## Rb2LiIrI6 (P-3m1), at 4 GPa
r²SCAN results
volume: 31.9 Å³/atom

## GeLi2Se3 (Imm2), biaxially strained by +2% in the (001) plane
PBEsol+D3 results
volume: 23.2 Å³/atom

## Ca2GaMg3 (R-3m)
HSE06 results
volume: 26.2 Å³/atom

## GeMg4O8Si (I-4)
r²SCAN results
volume: 11.7 Å³/atom

## tungsten carbide (Cmcm)
PBEsol results
volume: 11.0 Å³/atom
observed: WC (P-6m2): volume = 10.38 Å³/atom (diffraction)

## AlCuNiZr (P-6m2)
HISS results
volume: 14.8 Å³/atom

## AlIn2N2Sb (P3m1)
r²SCAN results
volume: 18.8 Å³/atom

## IrRu3 (P63/mmc)
PBEsol results
volume: 13.5 Å³/atom

## HIOSr (P6_3mc)
MACE-MPA-0 (machine-learned potential) results
volume: 23.4 Å³/atom

## Cu2MgS2 (P-3m1)
r²SCAN results
volume: 15.5 Å³/atom

## InLaSrZn3 (P3m1)
MACE-MPA-0 (machine-learned potential) results
volume: 25.9 Å³/atom

## CaCl6MgTl2 (R-3)
LDA results
volume: 25.0 Å³/atom

## Pb2Sn2SeTe3 (R3m), -1% biaxial strain in the (0001) plane
HSE06 results
volume: 31.9 Å³/atom

## CF2N2Sr2 (P-3m1), uniaxial strain ε = -0.5% along [1-100]
WC results
volume: 16.5 Å³/atom

## Cu4Mg2PtRh (I4/mmm)
vdW-DF-cx results
volume: 13.4 Å³/atom

## silica (Ibam)
r2SCAN+D3(BJ)-ATM results
volume: 12.7 Å³/atom
observed: SiO2 (P3221): volume = 12.55 Å³/atom (diffraction)